Calculated properties

| crystal | symmetry | system | experiment | method | remark | result |
|---|---|---|---|---|---|---|
| NiAs-type BaO | - | -1% (0001) biaxial strain | unstrained BaO (Fm-3m): electronic permittivity 3.9 (from n squared); unstrained BaO (rock-salt, Fm-3m): refractive index 1.98 (at 589 nm) | r²SCAN | - | min. optical phonon freq. at Γ (imag. as negative) 81.32 1/cm; ε∞ (isotropic average) 4.202; orientationally averaged refractive index in the long-wavelength limit 2.050; Δn (ne − no) 0.055 |
| NbC | P63/mmc | - | NbC (face-centred cubic, Fm-3m): density 7.85 g/cm³ | GGA-PBEsol | - | theoretical density 7.512 g/cc; average nearest-neighbor distance ⟨dNN⟩ 2.267 Å; a-axis length 3.116 Å; cell length c 5.516 Å; average C-site bond length (6 nearest neighbors) 2.267 Å |
| VNbO4 | Cmmm, No. 65 | - | - | GGA-PBEsol | - | total magnetic moment per atom 0.3 Bohr magnetons per atom |
| BaTiO2S | Pm, No. 6 | uniaxial [010] strain of -1.6% | - | DFT-LDA | - | volume 17 Å3/atom |
| ordered W0.5Mo0.5S2 | - | 2D sheet | - | PBE0@PBE | - | VBM depth below vacuum 6.4 eV |
| RbLaSn2O6 | I-42m, No. 121 | - | - | DFT-LDA | - | volume 13 Å3/atom |
| matlockite-type BaFBr | P4/nmm | - | volume 25.20 Å³/atom (diffraction) | PBE+D3 | - | volume 25 Å3/atom |
| WAs2 | I4/mmm | - | - | PBE+D3(BJ) | doubtful: it relaxed to a cell whose proportions differ from the given one's by over 8% | min. optical phonon freq. at Γ (imag. as negative) 142.5 1/cm |